{"compound": "copper magnesium tin selenide", "space_group": "I-42m", "method": "PBEsol", "formation energy from the elements [eV per atom]": -0.49}
{"compound": "Hf2Ta2NbC5", "space_group": "R-3m", "method": "PBEsol", "formation energy from the elements [eV per atom]": -0.83}
{"compound": "Hf4MoTa5Si6", "space_group": "P3", "method": "PET-OMAD-S (machine-learned potential)", "formation energy from the elements [eV per atom]": -0.67}
{"compound": "CoPt3Al6", "space_group": "P3m1", "method": "PBE", "remark": "doubtful: it includes the strain energy of another functional's geometry", "formation energy from the elements [eV per atom]": -0.82}
{"compound": "tetragonal silicon(IV) sulfide", "observed": "SiS2 (Ibam): formation enthalpy -250 kJ/mol, or -0.88 eV/atom (298 K, thermochemical tables)", "method": "r2SCAN", "formation energy from the elements [eV per atom]": -0.76}
{"compound": "Sc3In2AlN6", "space_group": "P3m1", "method": "PBEsol", "formation energy from the elements [eV per atom]": -1.17}
{"compound": "ZrSiCSn", "space_group": "P3m1", "method": "PET-MAD-S 1.6 (machine-learned potential)", "formation energy from the elements [eV per atom]": 0.55}
{"compound": "CdZnHf4O10", "space_group": "Amm2", "method": "MACE-MPA-0 (machine-learned potential)", "formation energy from the elements [eV per atom]": -3.09}
{"compound": "Li7Ag2N3", "space_group": "R-3m", "method": "PBE", "formation energy from the elements [eV per atom]": -0.26}
{"compound": "RuNiSi4", "space_group": "R-3m", "method": "PET-OMat-S (machine-learned potential)", "formation energy from the elements [eV per atom]": -0.33}
{"compound": "ordered Sn0.25Ge0.25Si0.5O2", "space_group": "Pmmm", "method": "r2SCAN", "remark": "doubtful: it includes the strain energy of another functional's geometry", "formation energy from the elements [eV per atom]": -2.23}
{"compound": "ordered CsSnCl1.5Br1.5", "space_group": "P-4m2", "method": "MACE-MPA-0 (machine-learned potential)", "formation energy from the elements [eV per atom]": -1.48}
{"compound": "tungsten triselenide", "space_group": "P-421m", "method": "PET-OMAD-S (machine-learned potential)", "remark": "doubtful: it includes the strain energy of another functional's geometry", "formation energy from the elements [eV per atom]": 0.11}
{"compound": "ordered W0.5Mo0.5S2", "system": "nanosheet", "method": "PBEsol", "formation energy from the elements [eV per atom]": -0.95}
{"compound": "Hg3SeTe2", "space_group": "P3m1", "method": "PET-MAD-S 1.6 (machine-learned potential)", "formation energy from the elements [eV per atom]": -0.22}
{"compound": "EuZn3Sn8", "space_group": "I41/amd", "method": "PBE+U", "formation energy from the elements [eV per atom]": 0.01}
{"compound": "WTi2SiO8", "space_group": "Pm", "method": "r2SCAN", "formation energy from the elements [eV per atom]": -2.86}
{"compound": "AgCu3OS", "space_group": "R3m", "method": "MACE-MPA-0 (machine-learned potential)", "remark": "doubtful: it relaxed to a cell whose proportions differ from the given one's by over 8%", "formation energy from the elements [eV per atom]": -0.26}
{"compound": "GeHg2SnO5", "space_group": "P3m1", "method": "PBE+D3(BJ)", "formation energy from the elements [eV per atom]": -0.91}
{"compound": "Ru2CoNiSi8", "space_group": "R3m", "method": "PBEsol", "formation energy from the elements [eV per atom]": -0.44}
{"compound": "NiAuSn2", "space_group": "P-3m1", "method": "r2SCAN", "formation energy from the elements [eV per atom]": -0.20}
{"compound": "TiTaGe2", "space_group": "Pmm2", "method": "SCAN", "remark": "doubtful: it includes the strain energy of another functional's geometry", "formation energy from the elements [eV per atom]": -0.34}
{"compound": "yttrium(III) chloride", "system": "nanosheet", "method": "rSCAN", "remark": "doubtful: it includes the strain energy of another functional's geometry", "formation energy from the elements [eV per atom]": -2.61}
{"compound": "triclinic CuWO4", "space_group": "P-1", "observed": "formation enthalpy -1105 kJ/mol (298 K)", "method": "PBE", "formation energy from the elements [eV per atom]": -1.59}